Computed values

formula  space group  case  method  remark  result  experiment
monoclinic Sn4SSe3  No. 6  ε_[001] = +2%, uniaxial  GGA-PBE  doubtful  electron effective mass 0.22 m0  -
hexagonal lithium hafnium molybdenum oxide (Li2HfMoO4)  No. 187  -  GGA-PBE  -  DOS within ~0.2 eV of E_F 0.639 states/eV per atom  -
monoclinic Ge3Si3N8  No. 5  -  PET-OMat-S (machine-learned potential)  -  Hill shear modulus 126.9 GPa; isotropic Young's modulus in the Voigt–Reuss–Hill (VRH) scheme 318.2 GPa  -
MnS  R-3m  +3% biaxial strain in the (10-10) plane, other dimensions held  GGA-PBEsol  -  mean NN distance 2.542 Å; min. S–1NN distance 2.542 Å; distance from S to its farthest first-shell neighbor 2.580 Å  -
orthorhombic titanium vanadium germanide (TiVGe4)  No. 22  ε_[100] = +1.6%, uniaxial  PET-MAD-S 1.6 (machine-learned potential)  -  mean atomic volume 15.2 Å³ per atom  -
cubic Mo-Co compound MoCo3  No. 221  -  GGA-PBE  -  elastic stiffness coefficient c11 397.5 GPa; elastic stiffness coefficient c12 189.6 GPa; elastic stiffness coefficient c44 180.4 GPa; ν_VRH 0.265; aggregate compressional wave velocity V_P 6.795 km s⁻¹; transverse sound velocity v_t of the polycrystalline aggregate 3.845 km s⁻¹  -
rhombohedral Sr-Au compound Sr3Au2  No. 148  -  GGA-PBE  -  lattice parameter a 9.721 Å; unit-cell parameter c 18.62 Å; mass density 6.440 g cm⁻³; mean NN distance 3.231 Å; min. Au–1NN distance 3.224 Å; distance from Au to its farthest first-shell neighbor 3.656 Å  a = 9.604, c = 18.36 Å (diffraction)
La2FeAlO6  P4/mmm  -  GGA-PBE  -  unit-cell parameter c 3.811 Å; mass density 6.790 g cm⁻³; mean NN distance 2.058 Å  -
orthorhombic InGaSeTe  No. 69  -  GGA-PBE  -  lattice parameter a 6.633 Å; unit cell dimension b 11.74 Å; unit-cell parameter c 11.97 Å; mass density 5.570 g cm⁻³; mean NN distance 2.735 Å  -
Be15Hf6Ni8  Fm-3m  -  GGA-PBE  -  enthalpy of formation -0.41 eV/atom  -
GaB4P5  Cm  -1.2% biaxial strain in the (001) plane  HSE06@PBE  -  theoretical lowest direct bandgap 1.296 eV  -
tetragonal Ga2PAs  No. 115  -  GGA-PBE  without LO-TO splitting  highest optical phonon frequency at Γ 346 cm^-1  -